Relaxed structures from a DFT study of interstitial Co in PbZrO3 (Pbam)

They can include metastable forms and reference structures, such as a clean host or a free molecule. Learned potentials proposed many of the starting structures, and made any amorphous part.

A periodic cell (CoO48Pb16Zr16, charge +5, net moment 2 μB), relaxed in DD-RSH-CAM with forces of up to 0.15 eV/Å left:
81
Lattice="-5.9157 0 8.2202 5.9157 0 8.2202 0 11.8259 0" pbc="T T T"
O -0.224 9.136 1.849
O 0.302 2.824 1.858
Zr -1.373 7.351 2.048
Zr 1.469 4.577 2.082
O 0.06 5.973 2.088
Zr 1.489 10.306 2.071
O 0.271 0.316 2.182
O 1.662 4.273 4.128
O -1.566 7.762 4.089
O 1.214 10.146 4.08
O -1.391 1.729 4.155
Pb -1.794 4.302 4.157
Pb 1.935 7.436 4.163
Pb -1.156 10.1 4.201
Pb 1.066 1.497 4.713
O -2.982 5.99 5.85
O 2.974 5.954 5.875
O -0.098 0.035 6.018
O 2.738 0.107 6.024
Zr 4.214 1.382 6.042
O -0.057 5.875 6.147
Zr -1.428 7.354 6.143
Zr -1.641 1.467 6.238
Zr -4.411 4.526 6.194
Zr 1.417 4.544 6.173
Zr 1.5 10.294 6.169
O 0.24 2.824 6.34
O 3.21 3.125 6.263
O -2.625 3.245 6.327
O 2.8 8.764 6.27
O -0.212 9.031 6.262
O -3.311 0.285 6.365
O -3.044 8.848 6.374
Pb -5.029 0.988 7.505
O 4.764 1.312 8.139
Pb -1.723 4.405 8.135
O -1.192 1.441 8.234
Pb 4.158 4.226 8.206
O 1.823 4.597 8.227
O -4.029 4.826 8.223
O -1.73 7.17 8.223
O 4.189 7.323 8.215
Pb -4.051 7.388 8.237
Pb 1.847 7.528 8.238
Pb 4.614 10.101 8.177
Pb -1.132 10.201 8.246
O 1.237 10.414 8.21
O -4.806 10.805 8.19
Pb 1.147 1.602 8.255
O -3.027 2.834 10.098
O 3.235 3.095 10.101
O 2.753 8.721 10.131
O -3.105 8.833 10.119
Co -4.329 1.563 10.21
O 0.237 2.832 10.168
O -0.207 9.024 10.164
Zr 1.602 10.405 10.245
O -3.092 0.203 10.273
Zr -1.403 1.463 10.273
Zr 4.393 1.452 10.323
Zr 1.484 4.488 10.267
Zr -1.352 7.313 10.268
O 3.05 11.806 10.287
O 0.143 5.988 10.404
O -0.033 11.792 10.412
O -2.88 5.91 10.574
O 3.005 5.952 10.587
Pb 1.843 7.346 12.119
Pb -1.121 10.147 12.095
Pb 1.167 1.684 12.258
O -1.253 1.788 12.325
O 1.706 4.097 12.341
O -1.586 7.703 12.334
O 1.291 10.113 12.301
Pb -1.841 4.436 12.485
O -0.121 11.784 14.168
O -0.051 5.796 14.282
Zr 1.471 10.176 14.287
Zr -1.361 7.318 14.386
O 0.45 2.673 14.583
O -0.096 8.94 14.626

A periodic cell (CoO48Pb16Zr16, charge +2, net moment 1 μB), relaxed in DD-RSH-CAM with forces of up to 0.12 eV/Å left:
81
Lattice="-5.9157 0 8.2202 5.9157 0 8.2202 0 11.8259 0" pbc="T T T"
O 0.152 0.153 2.017
O 0.175 2.892 2.003
Zr -1.392 7.356 2.027
O -0.258 9.086 2.025
Zr 1.409 4.532 2.054
O -0.007 5.937 2.114
Pb -1.797 4.28 3.95
O -1.33 1.665 4.147
O 1.651 4.29 4.121
O -1.61 7.709 4.094
Pb -1.145 10.05 4.132
O 1.232 10.15 4.097
Pb 1.873 7.449 4.189
Pb 1.149 1.598 4.673
O 3.007 5.911 5.882
O -2.91 5.904 5.952
O 2.863 0.033 6.056
O 0.055 0.102 6.121
Zr 4.322 1.375 6.119
O 3.141 3.07 6.094
O 0.077 6.013 6.128
Zr -1.427 7.327 6.143
Zr -4.394 10.295 6.114
Zr 1.508 10.339 6.141
Zr -1.597 1.39 6.16
O 0.209 2.865 6.226
Zr 1.419 4.561 6.185
O 2.726 8.706 6.169
O -3.143 8.753 6.249
O -0.246 9.061 6.192
O -3.097 0.07 6.258
O -2.846 3.009 6.353
Pb -4.669 1.487 7.567
Pb 4.815 10.185 8.143
O -1.246 1.64 8.218
O 4.494 1.685 8.18
Pb 4.196 4.011 8.215
Pb -1.894 4.09 8.212
O 1.768 4.374 8.219
O -4.195 4.548 8.208
O -1.679 7.477 8.215
O 4.218 7.511 8.21
Pb -4.054 7.637 8.213
Pb 1.812 7.711 8.23
O -4.674 10.139 8.211
O 1.303 10.132 8.21
Pb 1.098 1.644 8.296
Pb -1.126 10.061 8.301
O 0.02 11.815 10.123
Co -4.358 1.522 10.205
O 0.239 2.829 10.247
O -2.925 2.9 10.173
Zr 1.461 4.52 10.237
O 2.708 8.702 10.248
O -3.133 8.753 10.193
O -0.227 9.008 10.238
O -3.03 0.068 10.265
Zr -1.465 1.377 10.288
Zr 4.431 1.417 10.279
O 3.235 3.141 10.258
O 0.119 5.99 10.345
Zr -1.411 7.272 10.267
Zr -4.402 10.317 10.275
Zr 1.579 10.437 10.279
O 3.004 11.825 10.265
O -2.899 5.873 10.465
O 2.992 5.936 10.568
Pb 1.858 7.441 12.138
Pb 1.172 1.828 12.242
Pb -1.143 10.016 12.222
O -1.22 1.58 12.306
O 1.699 4.16 12.316
O -1.625 7.672 12.318
O 1.242 10.216 12.306
Pb -1.908 4.324 12.455
O 0.225 2.831 14.35
O 0.001 5.926 14.289
Zr 1.458 4.577 14.378
Zr -1.397 7.331 14.391
O -0.247 9.054 14.39
O 0.004 0.034 14.56

A periodic cell (CoO48Pb16Zr16, charge +2, net moment 3 μB), relaxed in DD-RSH-CAM with forces of up to 0.13 eV/Å left:
81
Lattice="-5.9157 0 8.2202 5.9157 0 8.2202 0 11.8259 0" pbc="T T T"
O 0.11 0.109 2.004
O 0.138 2.928 2.009
Zr -1.395 7.359 2.027
O -0.25 9.075 2.029
Zr 1.402 4.548 2.052
O -0.004 5.95 2.114
Pb -1.785 4.272 3.942
O -1.332 1.659 4.146
O 1.655 4.292 4.116
O -1.62 7.711 4.095
Pb -1.142 10.056 4.123
O 1.239 10.146 4.099
Pb 1.871 7.445 4.193
Pb 1.146 1.589 4.696
O 3.008 5.91 5.886
O -2.91 5.907 5.96
O 2.864 0.033 6.056
O 0.061 0.103 6.115
Zr 4.322 1.377 6.119
O 3.13 3.058 6.083
O 0.079 6.013 6.123
Zr -1.425 7.328 6.143
Zr -4.396 10.295 6.115
Zr 1.508 10.334 6.147
Zr -1.597 1.391 6.162
O 0.211 2.862 6.221
Zr 1.422 4.564 6.181
O 2.723 8.701 6.171
O -3.143 8.754 6.247
O -0.245 9.061 6.186
O -3.1 0.074 6.262
O -2.856 2.998 6.359
Pb -4.671 1.497 7.546
O -1.243 1.632 8.217
O 4.489 1.688 8.18
Pb 4.195 4.015 8.224
Pb -1.886 4.099 8.221
O 1.772 4.375 8.216
O -4.197 4.54 8.206
O -1.674 7.482 8.215
O 4.217 7.511 8.209
Pb -4.054 7.633 8.21
Pb 1.812 7.702 8.234
O -4.67 10.132 8.212
O 1.301 10.131 8.21
Pb 4.826 10.198 8.158
Pb 1.106 1.635 8.306
Pb -1.127 10.069 8.305
O 0.036 0 10.119
Co -4.362 1.524 10.209
O 0.25 2.819 10.247
O -2.882 2.931 10.166
Zr 1.457 4.524 10.238
O -3.135 8.745 10.19
O 2.708 8.701 10.247
O -0.235 9.017 10.243
O -2.999 0.035 10.275
O 2.992 0.003 10.263
Zr -1.456 1.376 10.288
Zr 4.423 1.411 10.279
O 3.219 3.134 10.257
O 0.112 5.989 10.342
Zr -1.413 7.274 10.267
Zr -4.399 10.306 10.28
Zr 1.576 10.434 10.281
O -2.903 5.88 10.456
O 2.992 5.934 10.562
Pb 1.861 7.439 12.14
Pb 1.171 1.823 12.242
Pb -1.148 10.021 12.234
O -1.218 1.578 12.306
O 1.7 4.161 12.314
O -1.63 7.675 12.319
O 1.246 10.216 12.308
Pb -1.908 4.325 12.437
O 0.226 2.832 14.347
O 0.004 5.931 14.287
Zr 1.46 4.585 14.371
Zr -1.397 7.333 14.392
O -0.248 9.057 14.392
O 0.012 0.044 14.563

A periodic cell (CoO48Pb16Zr16, charge +1, net moment 2 μB), relaxed in DD-RSH-CAM:
81
Lattice="-5.9157 0 8.2202 5.9157 0 8.2202 0 11.8259 0" pbc="T T T"
O 0.193 2.847 1.896
O -0.197 9.006 1.855
Zr 1.417 4.521 2.084
Zr -1.406 7.351 2.057
O -0.003 5.922 2.159
O -0.009 11.822 2.363
Pb 1.09 1.547 4.054
O -1.297 1.799 4.09
O 1.643 4.134 4.114
Pb -1.874 4.346 4.056
O -1.645 7.695 4.102
O 1.296 10.03 4.125
Pb 1.872 7.483 4.16
Pb -1.092 10.281 4.162
O 0.008 0.007 5.852
O -2.957 5.913 5.901
O 2.96 5.912 5.881
O -2.955 -0.001 6.067
Zr -1.52 1.462 6.123
O 0.002 5.907 6.056
Zr -1.419 7.308 6.131
Zr -4.397 10.37 6.123
O 2.961 11.824 6.071
Zr 4.358 1.428 6.162
Zr 1.404 4.478 6.159
Zr 1.557 10.403 6.163
O -2.748 3.095 6.284
O 3.151 3.083 6.327
O -3.175 8.729 6.279
O 2.756 8.739 6.32
O -0.195 8.982 6.319
O 0.195 2.823 6.361
Co -2.959 0.001 8.218
O -1.297 1.393 8.219
O 4.71 1.375 8.219
Pb 1.129 1.651 8.216
Pb -4.864 1.903 8.216
Pb -1.84 4.186 8.216
Pb 4.064 4.277 8.216
O -4.204 4.443 8.218
O 1.751 4.582 8.218
O 4.164 7.247 8.218
O -1.712 7.387 8.218
Pb -4.077 7.642 8.22
Pb 1.85 7.551 8.221
Pb -1.054 9.925 8.219
Pb 4.785 10.178 8.221
O -4.62 10.436 8.217
O 1.205 10.453 8.217
O 0.199 2.819 10.079
O 3.158 3.09 10.115
O 2.763 8.746 10.108
O -0.19 8.978 10.112
O -2.743 3.099 10.156
O -3.169 8.734 10.152
Zr 4.357 1.426 10.273
Zr -1.521 1.459 10.313
Zr 1.402 4.481 10.275
Zr -1.421 7.311 10.306
Zr -4.397 10.367 10.313
Zr 1.557 10.401 10.274
O -2.961 0.004 10.368
O 2.954 0.004 10.364
O -0.008 5.9 10.38
O -2.96 5.915 10.535
O 0.006 0.006 10.585
O 2.955 5.916 10.554
O -1.298 1.799 12.346
O 1.643 4.134 12.32
Pb 1.872 7.482 12.297
O -1.645 7.695 12.335
O 1.296 10.03 12.31
Pb -1.091 10.282 12.286
Pb 1.089 1.546 12.37
Pb -1.874 4.347 12.361
O -0.006 11.824 14.071
Zr 1.419 4.518 14.35
O 0.007 5.929 14.275
Zr -1.403 7.348 14.381
O 0.188 2.852 14.544
O -0.202 9.01 14.576

A periodic cell (CoO48Pb16Zr16, net moment 1 μB), relaxed in DD-RSH-CAM:
81
Lattice="-5.9157 0 8.2202 5.9157 0 8.2202 0 11.8259 0" pbc="T T T"
O 0.178 2.898 1.818
O -0.192 9.029 1.916
Zr 1.418 4.513 2.017
Zr -1.394 7.385 2.066
O 0.051 5.968 2.162
O 0.019 0.024 2.333
Pb -1.875 4.359 4.037
O -1.779 1.665 4.104
Pb 1.047 1.748 4.088
O 1.707 4.15 4.096
Pb 1.892 7.533 4.105
O -1.649 7.711 4.101
O 1.442 10.132 4.102
Pb -1.079 10.363 4.155
O -2.9 5.9 5.807
O 3.032 5.886 5.846
O 0.02 0.02 5.858
O 0.076 5.982 6.045
Zr -1.554 1.439 6.126
Zr -1.381 7.367 6.137
Zr 4.42 1.456 6.177
Zr 1.433 4.505 6.171
O -0.218 9.055 6.245
Zr -4.347 10.403 6.17
Zr 1.542 10.383 6.178
O -2.857 11.726 6.169
O 3.05 11.753 6.191
O -3.174 8.702 6.308
O 2.73 8.702 6.302
O 0.166 2.895 6.379
O -2.794 3.059 6.44
O 3.143 3.054 6.379
O -1.171 1.251 8.201
O 4.729 1.272 8.225
Pb -4.788 1.624 8.199
Pb 1.141 1.639 8.193
Pb 4.118 4.243 8.21
Pb -1.806 4.257 8.201
O -4.124 4.724 8.211
O 1.778 4.689 8.212
O 4.196 7.249 8.207
O -1.723 7.259 8.204
Pb 1.858 7.542 8.209
Pb -4.076 7.554 8.202
Pb 4.763 10.227 8.184
Pb -1.164 10.269 8.217
O -4.717 10.437 8.204
O 1.179 10.449 8.21
O 3.155 3.086 10.028
O 0.193 2.865 10.055
O -2.743 3.077 10.06
O -3.178 8.703 10.123
O 2.772 8.729 10.062
Zr -1.502 1.444 10.235
Zr -1.397 7.32 10.239
O -0.223 9.03 10.198
Zr -4.389 10.376 10.245
Zr 1.575 10.383 10.242
O -2.868 11.747 10.225
Zr 4.366 1.418 10.29
Zr 1.433 4.479 10.264
O 3.009 11.768 10.26
O 0.039 5.934 10.37
O 0.113 0.073 10.478
O -2.889 5.892 10.586
O 3.009 5.896 10.606
Co -2.873 0.018 12.318
Pb 1.147 1.422 12.264
O -1.326 1.653 12.319
O 1.692 4.116 12.32
Pb -1.88 4.395 12.271
O -1.613 7.701 12.321
Pb -0.954 9.982 12.304
O 1.353 10.103 12.319
Pb 1.909 7.404 12.385
O 0.132 0.092 14.189
O 0.08 5.961 14.263
Zr 1.443 4.463 14.37
Zr -1.389 7.305 14.393
O -0.226 9.029 14.451
O 0.163 2.898 14.625

A periodic cell (CoO48Pb16Zr16, charge -1, net moment 2 μB), relaxed in DD-RSH-CAM with forces of up to 0.16 eV/Å left:
81
Lattice="-5.9157 0 8.2202 5.9157 0 8.2202 0 11.8259 0" pbc="T T T"
O 0.163 2.892 1.824
O -0.219 8.987 1.805
Zr 1.4 4.474 2.024
Zr -1.419 7.366 2.027
O 0.05 5.972 2.145
Zr 1.56 10.396 2.279
O 0.02 0.021 2.391
Pb -1.882 4.386 4.04
Pb 1.06 1.475 4.087
O -1.631 1.748 4.104
O 1.717 4.258 4.095
Pb 1.811 7.409 4.104
O -1.646 7.73 4.102
O 0.899 9.632 4.099
Pb -1.293 10.192 4.152
O 0.04 0.035 5.811
O -2.89 5.885 5.8
O 3.078 5.836 5.914
Zr 1.569 10.404 5.914
O 3.09 0 6.043
Zr -1.543 1.474 6.134
O 0.086 5.998 6.06
Zr 4.455 1.488 6.191
Zr 1.421 4.471 6.159
Zr -1.406 7.349 6.178
O 2.727 8.699 6.171
Zr -4.34 10.42 6.199
O -2.864 11.78 6.186
O -3.181 8.703 6.293
O 0.153 2.897 6.378
O 3.126 3.041 6.396
O -2.807 3.055 6.449
O -0.273 9.034 6.356
Pb 1.821 7.67 8.116
Pb -1.063 10.268 8.149
O 1.269 10.478 8.13
O -1.144 1.279 8.191
O 4.749 1.282 8.233
Pb -4.756 1.586 8.161
Pb 1.177 1.613 8.186
Pb -1.839 4.307 8.231
Pb 4.09 4.295 8.163
O -4.136 4.707 8.211
O 1.76 4.668 8.214
O -1.765 7.267 8.219
O 4.147 7.258 8.195
Pb -4.118 7.68 8.298
Pb 4.865 10.237 8.258
O -4.635 10.47 8.285
O 3.153 3.093 10.024
O 0.219 2.851 10.078
O -2.748 3.081 10.053
O 2.776 8.74 10.084
O -0.182 9.02 10.131
Zr -1.469 1.481 10.211
Zr -1.381 7.327 10.248
O -3.169 8.711 10.25
Zr 1.579 10.395 10.211
O 2.969 0.025 10.271
Zr 4.38 1.462 10.277
Zr 1.439 4.486 10.263
O -2.85 0.017 10.371
O 0.044 5.93 10.363
O 0.127 0.086 10.46
O -2.855 5.855 10.522
O 3.009 5.888 10.617
Pb 1.181 1.337 12.226
Co -2.743 0.07 12.317
O -1.39 1.609 12.317
O 1.704 4.106 12.323
Pb -1.893 4.458 12.262
O -1.564 7.621 12.321
Pb -1.054 9.977 12.303
O 1.491 10.207 12.322
Pb 1.895 7.477 12.388
O 0.173 0.135 14.23
O 0.098 5.977 14.274
Zr 1.443 4.474 14.367
Zr -1.378 7.315 14.384
O -0.194 9.029 14.525
O 0.159 2.917 14.632

A periodic cell (CoO48Pb16Zr16, charge -2, net moment 1 μB), relaxed in DD-RSH-CAM with forces of up to 0.16 eV/Å left:
81
Lattice="-5.9157 0 8.2202 5.9157 0 8.2202 0 11.8259 0" pbc="T T T"
O 0.044 0.024 1.75
O 0.188 2.877 1.937
Zr 1.446 4.498 2.02
Zr -1.399 7.335 2.023
O -0.223 9.051 2.046
Zr -1.544 1.456 2.201
O 0.052 5.95 2.161
Co 2.929 0.026 4.105
O -2.324 1.589 4.099
Pb 0.965 1.741 4.09
O 1.613 4.126 4.098
Pb -1.885 4.435 4.095
Pb 1.932 7.34 4.099
O -1.643 7.744 4.1
Pb -1.217 10.065 4.11
O 1.242 10.428 4.097
O 2.999 5.899 5.721
O -2.915 5.91 5.758
Zr -1.534 1.458 6
O 0.055 5.947 6.04
O -0.216 9.04 6.145
Zr -4.34 10.434 6.142
Zr 1.6 10.351 6.146
Zr 4.413 1.451 6.167
Zr 1.445 4.486 6.18
Zr -1.386 7.336 6.177
O 2.767 8.687 6.232
O 0.187 2.88 6.264
O -2.737 3.126 6.309
O 3.196 3.12 6.278
O -3.138 8.693 6.279
O 3.006 11.808 6.295
O 0.035 0.013 6.439
O -2.824 11.74 6.354
Pb 1.084 1.505 8.126
Pb -1.094 10.453 8.063
O -1.294 1.669 8.181
O 4.626 1.672 8.236
Pb -1.746 4.061 8.177
Pb 4.168 4.065 8.249
O -4.165 4.564 8.206
O 1.76 4.564 8.21
O -1.712 7.282 8.199
O 4.223 7.289 8.211
Pb -4.116 7.731 8.158
O -4.564 10.113 8.218
O 1.359 10.119 8.195
Pb -4.833 1.52 8.312
Pb 1.795 7.748 8.269
Pb 4.789 10.435 8.394
O 0.08 0.02 10.022
O -2.73 3.107 10.125
O 3.175 3.117 10.106
O 2.798 8.711 10.119
O 3.101 11.724 10.065
O -2.888 11.781 10.131
O 0.204 2.856 10.23
Zr 1.428 4.483 10.235
Zr -1.37 7.347 10.223
O -3.148 8.691 10.182
O -0.106 8.921 10.222
Zr -1.505 1.455 10.256
Zr -4.319 10.348 10.272
Zr 1.571 10.415 10.29
O 0.026 5.909 10.37
O 3.005 5.904 10.644
O -2.923 5.896 10.686
O -1.346 1.457 12.319
Pb 1.252 1.751 12.324
O 1.703 4.088 12.315
Pb -1.885 4.358 12.329
O -1.612 7.717 12.312
Pb -1.062 9.97 12.326
O 1.838 10.255 12.324
Pb 1.892 7.507 12.368
O 0.038 5.921 14.25
O 0.207 2.859 14.394
Zr 1.431 4.478 14.404
Zr -1.372 7.351 14.411
O -0.119 8.941 14.357
O 0.072 0.018 14.585

A periodic cell (CoO48Pb16Zr16, charge -3), relaxed in DD-RSH-CAM with forces of up to 0.12 eV/Å left:
81
Lattice="-5.9157 0 8.2202 5.9157 0 8.2202 0 11.8259 0" pbc="T T T"
O -0.176 8.949 1.947
O -0.043 0.093 2.033
O -0.026 5.906 2.001
Zr 1.363 4.463 2.078
Zr -1.41 7.344 2.105
O 0.095 2.932 2.307
Pb -1.826 4.141 4.135
O 1.73 4.559 4.127
O -1.708 7.278 4.113
Pb 1.727 7.858 4.063
O 1.222 10.224 4.056
O -1.332 1.577 4.176
Pb 1.043 1.585 4.161
Pb -1.094 10.385 4.342
O -0.043 11.785 5.91
O -2.767 3.113 6.017
O -3.148 8.709 5.974
O 2.732 8.75 6.013
O 2.883 0.09 6.133
O 0.249 2.82 6.083
O 3.132 3.152 6.06
Zr 1.392 4.541 6.143
Zr -1.459 7.359 6.146
O -0.244 9.032 6.111
Zr 4.375 1.508 6.177
Zr 1.561 10.432 6.206
O -2.955 0.012 6.327
Zr -1.513 1.471 6.305
O -0.04 5.917 6.299
Zr -4.49 10.422 6.447
O -2.94 5.902 6.527
O 2.926 5.915 6.538
Co 5.876 0.206 8.245
O -0.76 1.43 8.238
Pb -3.909 1.562 8.225
O 4.386 1.613 8.237
Pb 1.43 1.777 8.184
O 1.624 4.143 8.234
O -4.302 4.196 8.233
Pb -1.941 4.518 8.234
Pb 4.038 4.54 8.199
Pb -4.092 7.455 8.216
O 4.257 7.46 8.237
O -1.647 7.705 8.234
O -3.751 9.745 8.236
Pb 4.453 10.003 8.237
Pb -1.284 10.079 8.235
O 1.206 10.36 8.238
Pb 1.89 7.448 8.284
O -2.934 5.892 9.949
O 2.923 5.924 9.927
Zr -4.492 10.428 10.018
O -2.952 0.019 10.132
O -0.022 5.935 10.149
Zr -1.508 1.47 10.164
O 2.891 0.079 10.35
Zr 4.364 1.511 10.29
Zr 1.391 4.531 10.322
Zr -1.466 7.355 10.322
Zr 1.56 10.435 10.27
O 0.218 2.844 10.415
O -2.781 3.1 10.431
O 3.105 3.134 10.445
O 2.71 8.73 10.426
O -0.248 9.037 10.352
O -3.136 8.726 10.508
O -0.038 11.794 10.579
Pb -1.091 10.367 12.138
O -1.349 1.59 12.299
Pb 1.052 1.584 12.286
Pb -1.822 4.129 12.318
O 1.726 4.59 12.343
O -1.694 7.265 12.353
Pb 1.73 7.835 12.406
O 1.227 10.21 12.412
O 0.107 2.928 14.172
O -0.046 0.082 14.437
Zr 1.365 4.468 14.383
Zr -1.426 7.351 14.362
O -0.039 5.898 14.482
O -0.17 8.939 14.523

A periodic cell (CoO48Pb16Zr16, charge -3, net moment 2 μB), relaxed in DD-RSH-CAM:
81
Lattice="-5.9157 0 8.2202 5.9157 0 8.2202 0 11.8259 0" pbc="T T T"
O -0.032 5.896 1.996
O -0.183 8.942 1.963
Zr 1.371 4.455 2.069
Zr -1.42 7.322 2.116
O 0.109 2.907 2.276
O -0.064 0.055 2.361
Pb 1.057 1.536 4.114
O 1.727 4.56 4.125
O -1.711 7.28 4.117
Pb 1.733 7.84 4.064
O 1.261 10.165 4.067
O -1.376 1.675 4.194
Pb -1.827 4.131 4.151
Pb -1.074 10.417 4.244
O -0.037 11.801 5.843
O -3.165 8.707 5.997
O 2.738 8.746 6.044
O 2.883 0.087 6.094
Zr 4.367 1.504 6.147
O 0.239 2.831 6.12
O -2.766 3.128 6.053
O 3.137 3.154 6.078
Zr 1.388 4.533 6.139
Zr -1.453 7.375 6.146
O -0.233 9.031 6.137
Zr 1.558 10.42 6.202
O -2.976 0.04 6.301
Zr -1.5 1.484 6.291
O -0.033 5.927 6.308
Zr -4.488 10.426 6.399
O -2.942 5.909 6.535
O 2.932 5.919 6.557
Co 5.844 0.22 8.239
O -0.77 1.392 8.237
Pb -3.868 1.529 8.231
O 4.374 1.576 8.237
Pb 1.414 1.792 8.182
O -4.303 4.175 8.233
O 1.631 4.152 8.235
Pb 4.037 4.495 8.203
Pb -1.937 4.551 8.229
Pb -4.086 7.502 8.222
O 4.267 7.533 8.237
O -1.658 7.716 8.233
O -3.763 9.826 8.235
Pb 4.488 9.91 8.238
Pb -1.287 10.074 8.234
O 1.229 10.387 8.236
Pb 1.87 7.425 8.282
O -2.935 5.901 9.938
O 2.93 5.926 9.911
O -0.013 5.945 10.146
Zr -4.485 10.431 10.067
O -2.972 0.041 10.162
Zr -1.494 1.488 10.177
Zr 4.357 1.511 10.319
Zr 1.389 4.519 10.327
Zr -1.456 7.369 10.32
O -0.241 9.038 10.325
Zr 1.556 10.426 10.27
O 2.889 0.08 10.391
O 0.208 2.853 10.384
O -2.778 3.116 10.408
O 3.118 3.143 10.421
O 2.716 8.729 10.402
O -3.16 8.714 10.478
O -0.034 11.807 10.638
Pb -1.079 10.407 12.214
Pb 1.062 1.536 12.338
O -1.396 1.673 12.282
Pb -1.823 4.12 12.313
O 1.728 4.582 12.347
O -1.701 7.272 12.349
Pb 1.731 7.828 12.404
O 1.26 10.156 12.401
O -0.061 0.054 14.111
O 0.114 2.906 14.192
Zr 1.369 4.46 14.396
Zr -1.433 7.33 14.352
O -0.045 5.888 14.485
O -0.176 8.933 14.51

A periodic cell (CoO48Pb16Zr16, charge +3, net moment 4 μB), relaxed in DD-RSH-CAM with forces of up to 0.13 eV/Å left:
81
Lattice="-5.9157 0 8.2202 5.9157 0 8.2202 0 11.8259 0" pbc="T T T"
O 0.218 0.23 2.011
O 0.158 2.909 2.01
Zr -1.398 7.367 2.028
O -0.269 9.113 2.041
Zr 1.396 4.572 2.057
O -0.003 5.962 2.101
Pb -1.792 4.281 3.972
O -1.336 1.663 4.143
O 1.655 4.316 4.116
O -1.63 7.694 4.097
Pb -1.145 10.047 4.136
O 1.238 10.167 4.089
Pb 1.869 7.457 4.234
Pb 1.147 1.566 4.705
O 3.005 5.917 5.901
O 2.834 0.066 6.034
O 0.052 0.098 6.097
Zr 4.32 1.378 6.111
O 3.148 3.073 6.084
O -2.885 5.868 6.054
O 0.067 5.992 6.142
Zr -1.419 7.337 6.144
Zr -4.394 10.287 6.116
Zr 1.506 10.337 6.142
Zr -1.597 1.387 6.168
O 0.222 2.85 6.223
Zr 1.428 4.562 6.172
O 2.728 8.707 6.159
O -0.223 9.044 6.167
O -3.128 0.097 6.281
O -2.841 3.013 6.333
O -3.138 8.749 6.253
Pb -4.666 1.47 7.531
Pb -1.891 4.201 8.094
Pb 4.813 10.173 8.135
O -1.243 1.654 8.216
O 4.481 1.692 8.184
Pb 4.195 4.027 8.21
O 1.758 4.322 8.217
O -4.191 4.515 8.212
O -1.669 7.468 8.219
O 4.224 7.548 8.211
Pb -4.043 7.612 8.172
Pb 1.8 7.705 8.239
O -4.683 10.133 8.216
O 1.309 10.117 8.21
Pb 1.119 1.701 8.278
Pb -1.113 10.074 8.338
O 0.004 11.777 10.121
O -3.023 0.051 10.249
Co -4.376 1.523 10.2
O -3.033 2.785 10.211
Zr 1.451 4.531 10.242
O -3.12 8.738 10.192
O -0.225 9.001 10.246
Zr -1.421 1.366 10.277
Zr 4.385 1.444 10.281
O 0.23 2.822 10.254
O 3.22 3.137 10.274
O 0.128 6.003 10.345
Zr -1.412 7.264 10.27
O 2.696 8.691 10.255
Zr -4.378 10.269 10.275
Zr 1.586 10.434 10.283
O 3.021 11.812 10.272
O -2.868 5.821 10.44
O 2.996 5.932 10.538
Pb 1.843 7.45 12.101
Pb -1.143 10.014 12.238
O -1.205 1.575 12.304
Pb 1.173 1.828 12.251
O 1.698 4.18 12.321
O -1.629 7.658 12.321
O 1.251 10.221 12.309
Pb -1.904 4.357 12.457
O -0.011 5.918 14.306
O 0.243 2.814 14.355
Zr 1.446 4.581 14.37
Zr -1.395 7.339 14.394
O -0.241 9.056 14.383
O 0.01 0.043 14.572

A periodic cell (CoO48Pb16Zr16, charge +1), relaxed in DD-RSH-CAM:
81
Lattice="-5.9157 0 8.2202 5.9157 0 8.2202 0 11.8259 0" pbc="T T T"
O 0.133 0.124 1.959
O 0.148 2.889 1.977
Zr 1.423 4.489 2.038
Zr -1.381 7.345 2.024
O -0.238 9.056 2.046
Zr -1.46 1.412 2.053
O -0.015 5.905 2.138
Pb -1.792 4.282 3.943
O -1.254 1.653 4.13
O 1.62 4.171 4.139
O -1.632 7.695 4.099
Pb -1.137 10.031 4.121
O 1.244 10.212 4.108
Pb 1.869 7.434 4.176
Pb 1.292 1.714 4.528
O 2.984 5.909 5.833
O -2.923 5.894 5.973
Zr -1.515 1.382 6.123
Zr 4.361 1.385 6.146
O 3.144 3.08 6.128
O 0.066 6.005 6.125
Zr -4.372 10.332 6.102
Zr 1.528 10.374 6.144
O 2.968 11.782 6.135
O -3.013 0.024 6.206
Zr 1.399 4.545 6.208
Zr -1.441 7.32 6.151
O 2.716 8.693 6.196
O -0.242 9.035 6.186
O 0.033 0.035 6.295
O 0.139 2.918 6.298
O -2.838 3.001 6.313
O -3.148 8.749 6.251
Pb -4.537 1.539 7.59
Pb -1.862 4.077 8.13
Pb 4.845 10.247 8.101
O -1.293 1.656 8.225
O 4.47 1.684 8.193
Pb 4.206 4.022 8.235
O 1.776 4.403 8.227
O -4.213 4.498 8.196
O -1.688 7.451 8.22
O 4.211 7.465 8.212
Pb -4.066 7.686 8.203
Pb 1.809 7.72 8.231
O -4.653 10.133 8.205
Pb -1.102 10.124 8.235
O 1.314 10.11 8.221
Pb 1.074 1.621 8.258
O 0.007 11.821 10.119
Co -4.383 1.512 10.193
O -2.945 2.908 10.179
Zr 1.441 4.522 10.24
O -3.143 8.754 10.197
O 3.004 0.002 10.283
O -3.038 0.058 10.257
Zr -1.516 1.394 10.287
O 0.223 2.831 10.251
O 3.224 3.14 10.277
O 0.088 5.983 10.35
Zr -1.429 7.287 10.263
O 2.712 8.704 10.255
O -0.229 9.002 10.257
Zr -4.405 10.342 10.281
Zr 1.575 10.45 10.276
O -2.939 5.891 10.532
O 2.974 5.943 10.57
Pb 1.852 7.46 12.114
Pb 1.133 1.837 12.238
Pb -1.143 10.023 12.223
O -1.259 1.573 12.313
O 1.678 4.165 12.313
O -1.644 7.692 12.321
O 1.245 10.224 12.306
Pb -1.888 4.349 12.491
O 0.172 2.868 14.332
O -0.026 5.924 14.273
Zr 1.431 4.577 14.365
Zr -1.415 7.349 14.391
O -0.244 9.042 14.394
O 0.01 0.013 14.572
